First-principles data

* GeCl3F3Si (space group C2/m, #12): HSE06+D3 volume 25.1 Å3/atom
* La3Pd2O7 (space group I4/mmm, #139): DFT (PBEsol) ΔE_f -2.19 eV per atom
* ZrAu5Ag2 (space group I4/mmm, #139): EAM (force field) lowest zone-centre optic mode frequency (negative when imaginary) 56.39 cm⁻¹
* SrNiH6 (space group R-3m, #166): WC ΔE_f -0.32 eV per atom
* tin (Sn) (space group R-3m, #166): HSE06 hybrid DFT DOS within ~0.2 eV of E_F 0.507 states/eV per atom, average band velocity magnitude at E_F 13.49 10⁵ m/s
* Zn2Hg2SSe3 (space group P3m1, #156): r2SCAN meta-GGA volume 25.2 Å3/atom
* SrMg2F6 (space group C2/m, #12): r2SCAN meta-GGA effective mass of electrons 0.57 m₀
* carbon tetrabromide (CBr4) (space group I-42m, #121): r²SCAN+D3(BJ) median optical excitation energy 9.039 eV
* GaTlF6 (space group R-3): PET-MAD-S 1.6 (machine-learned potential) volume 13.3 Å3/atom
* MnPtCo3Ni3 (space group Amm2, #38): rMS-RPBEl DOS within ~0.2 eV of E_F 0.810 states/eV per atom, electron spin polarization in an energy window around E_F -41.13 %, max. atomic spin moment m_s 3.396 μB
* Zr6CAs (space group R-3, #148): HSE06 hybrid DFT K_0 115 GPa
* Zr2InB (space group R-3m, #166): HISS DOS within ~0.2 eV of E_F 0.389 states/eV per atom, average band velocity magnitude at E_F 6.327 10⁵ m/s
* NbWCr2 (space group Fm-3m): mBEEF volume 13.8 Å3/atom
* ZrCo5Al2 (space group R-3m, #166): DFT (PBEsol) (remark: doubtful) net magnetic moment μ 0.60 μ_B/atom
* MgCdGe (space group F-43m, #216), +2.25% uniaxial strain along [111]: HISS (remark: doubtful: the result may have an error that comes from the set-up or the analysis) volume 22.2 Å3/atom
* MgVI4 (space group P2/m): DSH max. atomic spin moment m_s 2.730 μB
* Fr2AsOF5 (space group I4mm, #107), -0.8% uniaxial strain along [110]: DFT (PBEsol) energy relative to the unstrained structure 0.116 meV/atom, uniaxial normal stress (compression negative) -0.121 GPa
* MgTiVO4 (space group Cm): DFT (PBEsol) (remark: not the ground state) net magnetic moment μ 0.30 μ_B/atom
* B19 VPt (space group Pmma), +1.2% uniaxial strain along [100]: TM volume 14.0 Å3/atom; vs expt.: unstrained VPt (P4/mmm): volume 14.08 Å³/atom (diffraction)
* NiTi (space group P-3, #147), +0.5% uniaxial strain along [0001]: r2SCAN meta-GGA a-axis length 7.198 angstrom, c 5.354 angstrom, mass density 6.628 g/cc, ⟨d_NN⟩ 2.463 angstrom, smallest first-neighbour distance of titanium 2.388 angstrom, longest Ti bond length in the first coordination shell 3.211 angstrom; vs expt.: unstrained NiTi (phase not stated): density 6.45 g/cm³ (55-Nitinol, near-equiatomic); unstrained NiTi (P-3): a = 7.341, c = 5.27 Å (diffraction)
* ordered Cd0.4Zn0.6Se (space group I-4m2, #119): HSE06 hybrid DFT volume 25.4 Å3/atom
* PbGe3 (space group P-4m2, #115): PET-OMat-S (machine-learned potential) K_0 46 GPa
* Zr2Ni12Si7 (space group P-3), -1.2% biaxial strain in the (11-20) plane: PET-OMAD-S (machine-learned potential) energy relative to the unstrained structure 2.795 meV/atom, average in-plane stress (tensile positive) -3.140 GPa
* In4Sn4SbP3 (space group P-43m, #215): HSE06 hybrid DFT (remark: doubtful) DOS within ~0.4 eV of E_F 0.349 states/eV per atom
* La4TiAsTe2 (space group P2/m, #10): r2SCAN meta-GGA mean Ti-site bond distance (CN = 6) 3.165 angstrom
* HgMg2Zn2SeTe4 (space group Cm, #8), +2% biaxial strain in the (010) plane: PET-OMAD-S (machine-learned potential) volume 30.8 Å3/atom
* B2PN (space group I-42d, #122): TASK (remark: doubtful) effective mass of electrons 0.35 m₀
* TlI-type tin monosulfide, +0.8% uniaxial strain along [010]: HSEsol calculated VBM–CBM gap 0.49 eV; vs expt.: unstrained SnS (orthorhombic, Pnma): band gap 1.07 eV (ceramic)
* MnFeCo4Ga2 (space group R3m), +2.4% biaxial strain in the (11-20) plane: DFT (PBEsol) volume 11.6 Å3/atom
* TiIrCu4 (space group F-43m, #216): PET-OMat-S (machine-learned potential) volume 12.8 Å3/atom
* wurtzite cadmium sulfide (space group P63mc, #186), +1% uniaxial strain along [1-100]: DD-r²SCANH calculated minimum vertical band gap 2.520 eV; vs expt.: unstrained CdS (P63mc): band gap 2.4 eV (295 K)
* CBrN (space group Imm2): r²SCAN+D3(BJ) direction-averaged hole mass m_h (harmonic mean) 1.486 m₀